YInAl2N4 [R3m], (11-20) surface, 4.7 Å film
functional: PBEsol
electron affinity: 3.37 eV

ordered Cd0.5Zn0.5S (11-20) [R3m], 7.9 Å thick
functional: r2SCAN
electron affinity: 3.85 eV

ordered InSe0.5S0.5 [R3m], 2D form, 1L
functional: r2SCAN
remark: doubtful
electron affinity: 4.21 eV

TiS2 (110) [I-42d], 7.6 Å thick
functional: HSE06
remark: doubtful: the cells may differ in a second way, such as a distortion that only some of them made, so their differences needn't come from the stated change
electron affinity: 5.26 eV

ferroelectric orthorhombic HfO2 (100), 7.8 Å thick
functional: rVV10
electron affinity: 3.40 eV
experiment: HfO2 (phase not stated): electron affinity = 2.5 eV

ordered Mg0.5Zn0.5Se (11-20) [R3m], 6.1 Å thick
functional: PBE+D3(BJ)
electron affinity: 3.48 eV

AlBP2, substitutional silicon on the aluminum site (Si_Al) in a sheet, substitution level 1/8
functional: PBE
electron affinity: 3.64 eV

ordered Cd0.5Hg0.5S (100) [Pca21], 3.6 Å thick
functional: PBE
electron affinity: 4.12 eV

orthorhombic SnSe [Pnma], 2D form, N = 3 layers
functional: RPBE+SOC
electron affinity: 3.46 eV
experiment: SnSe (orthorhombic (GeS-type, Pnma)): electron affinity = 4.03 eV ((100) face, photoemission plus optical absorption)

NaCl-type NaI (110), 11.3 Å thick
functional: PBE
electron affinity: 2.34 eV
experiment: NaI (Fm-3m): electron affinity = 1.5 eV

ordered Ga0.4Al0.6P0.4As0.6 (100) [Imm2], 8.0 Å thick
functional: PBE
electron affinity: 4.12 eV

M'-YTaO4 [P2/c], (010) surface, 16.3 Å film
functional: LDA
electron affinity: 3.83 eV

InLiTe2 (11-20) [P3m1], 9.0 Å thick
functional: LAK
electron affinity: 4.13 eV

MoSTe, 2D form
functional: r2SCAN
remark: doubtful
electron affinity: 4.94 eV

ordered Cd0.2Zn0.8S0.8Se0.2 (11-20) [R3m], 7.9 Å thick
functional: PBE
electron affinity: 3.90 eV

ordered GeSe0.5Te0.5 [P21/m], 2D form, N = 2 layers
functional: LDA
remark: doubtful: the cells may differ in a second way, such as a distortion that only some of them made, so their differences needn't come from the stated change
electron affinity: 4.01 eV